Calculated properties

Q: What does r²SCAN+rVV10 give for MgMnSi in P4/nmm?
A: The average volume per atom is 15.6 Å^3/atom.

Q: What does PBEsol give for trigonal Ga2B4As3Sb3 in P3m1, no. 156?
A: The average volume per atom is 18.6 Å^3/atom.

Q: What does PET-MAD-S 1.6 (machine-learned potential) give for In2AlGaSe4 in I-42m?
A: The average volume per atom is 26.1 Å^3/atom.

Task: estimate the r²SCAN-L result for TaTiSi in I4/mmm.
Answer: average volume per atom 15.6 Å^3/atom

Task: estimate the PBEsol result for orthorhombic CdMg2STe2 in C222, no. 21.
Answer: average volume per atom 26.4 Å^3/atom

Q: What does r²SCAN+rVV10 give for rhombohedral Cd3Zn4Se7 (cadmium zinc selenide) in R3m, no. 160?
A: The average volume per atom is 24.9 Å^3/atom.

Q: What does MACE-MPA-0 (machine-learned potential) give for cubic Mn-Co-Sn compound Mn2CoSn in F-43m, no. 216 (-1% biaxial strain in the (111) plane)?
A: The average volume per atom is 13.6 Å^3/atom.

Task: estimate the PBEsol result for Cd2Hg2Se2STe in Pm.
Answer: average volume per atom 29.0 Å^3/atom

Task: estimate the PBEsol result for Zr2VC in P-6m2.
Answer: average volume per atom 15.7 Å^3/atom

Q: What does HSE06 give for Ta2Ru2PtCo3 in C2/m?
A: The average volume per atom is 13.3 Å^3/atom.

Q: What does r²SCAN+rVV10 give for cubic Sc3FeO (scandium iron oxide) in Pm-3m, no. 221 (-0.5% biaxial strain in the (111) plane)?
A: The average volume per atom is 16.2 Å^3/atom.

Q: What does r2SCAN give for hexagonal KTlS2 (potassium thallium sulfide) in P-6m2, no. 187?
A: The average volume per atom is 30.4 Å^3/atom.

Q: What does AM05 give for B5N2P2As in R3m?
A: The average volume per atom is 9.8 Å^3/atom.

In experiments on unstrained Co2C (Pnnm), the volume is 9.38 Å³/atom (diffraction).
Q: What does r²SCAN+rVV10 give for orthorhombic Co2C (cobalt carbide) in Pnnm, no. 58 (+2.4% uniaxial strain along [100])?
A: The average volume per atom is 8.9 Å^3/atom.

Q: What does r2SCAN give for orthorhombic Hf-Nb-Ni compound HfNbNi in Ima2, no. 46?
A: The average volume per atom is 16.5 Å^3/atom.

Q: What does PBEsol give for monoclinic ordered CdGa0.5Al0.5 in C2/m, no. 12?
A: The average volume per atom is 19.3 Å^3/atom.